DFT results

We ran PW91 on monoclinic Ni$_3$Se$_4$ and found that its volume is 17.3 Å³/atom. In experiments on it, the volume is 16.79 Å³/atom (diffraction).